Computed values

compound; symmetry; case; theory; V/N [A^3/atom]; lab value
CdSnSb2; R3m; +0.75% uniaxial strain along [1-100]; DFT (PBEsol); 34.4; -
Mo10Ge3Si3; Fmm2; -2.4% uniaxial strain along [100]; DFT (PBE); 14.6; -
WMoO6; P4/mmm; at 16 GPa; AM05+U; 12.9; -
Ti4S7Se; P3m1; -; rev-vdW-DF2; 19.5; -
thulium nitride (TmN); Fm-3m; -; MACE-MPA-0 (machine-learned potential); 13.9; volume = 13.90 Å³/atom (diffraction)
double perovskite strontium magnesium tungstate; I4/m; at 20 GPa; DFT (PBE); 11.3; -
CsHg4As3; P4/mmm; -; PET-MAD-S 1.6 (machine-learned potential); 28.9; -
PtNiSi2; P4mm; -; DFT-LDA; 12.8; -
delta′-dititanium nitride; I41/amd; +0.8% biaxial strain in the (001) plane; DFT (PBE); 12.9; unstrained Ti2N (I41/amd): volume = 12.58 Å³/atom (diffraction)
Pb2Mo3C3Sn2; P3m1; -; vdW-DF-cx; 19.3; -
Hf3TaSe7Te; P3m1; +1.5% uniaxial strain along [0001]; rVV10; 25.9; -
La2Cu9Mn3As7; Pm; -; DFT (PBE); 16.4; La2Cu9Mn3As7 (P-6): volume = 16.37 Å³/atom (173 K, diffraction)
InPN2; Pmmn; -; rev-vdW-DF2; 15.8; -
InAlN2; R-3m; -0.5% biaxial strain in the (0001) plane; WC; 10.4; -
La2VMoN4; P-6m2; -; rSCAN; 12.4; -
W3Ag; Pm-3m; -; DFT (PBE); 16.1; -
Cr3FeO6; R3; -3% biaxial strain in the (0001) plane; DFT (PBE); 9.6; -
B-tantalum pentoxide; C2/c; +1.2% biaxial strain in the (001) plane; r2SCAN meta-GGA; 12.2; unstrained Ta2O5 (Pmmm): volume = 12.73 Å³/atom (diffraction)
cesium tetrachlorochromate(II) (Cs2CrCl4); I4/mmm; -1% biaxial strain in the (001) plane; DFT (PBEsol); 29.4; -
cadmium oxide (CdO); P42/mnm; -; PBE+D3(BJ); 17.4; CdO (Fm-3m): volume = 12.94 Å³/atom (diffraction)
Hf5ZrN6; P2/m; -0.5% uniaxial strain along [010]; PET-MAD-S 1.6 (machine-learned potential); 11.7; -
CdZnS2; R3m; -; DFT (PBEsol); 21.9; -
SiSn; Fm-3m; -; PET-OMAD-S (machine-learned potential); 21.7; -
Ba2ZnTeO6; Fm-3m; -; DFT (PBEsol); 13.5; -
IGZO (InGaZnO4); R3m; +1% biaxial strain in the (0001) plane; PET-OMAD-S (machine-learned potential); 11.8; -
Mg2AsBr; R3m; at 8 GPa; PET-OMat-S (machine-learned potential); 23.7; -
Sc2CuSiN4; P-6m2; -; DFT (PBEsol); 11.4; -
Ni4SiGe; P-6m2; -; DFT (PBEsol); 11.0; -
naquite (iron monosilicide); -; -; DFT (PBE); 11.0; -
CdHgSTe; P3m1; -1% biaxial strain in the (0001) plane; PET-OMat-S (machine-learned potential); 31.1; -
SrTiO3; Amm2; +1.5% uniaxial strain along [001]; DFT-LDA; 11.6; unstrained SrTiO3 (Pm-3m): volume = 11.91 Å³/atom (diffraction)
Ca4PSbO; Cmcm; Amm2 order with 78% unlike pairs; MACE-MPA-0 (machine-learned potential); 24.3; -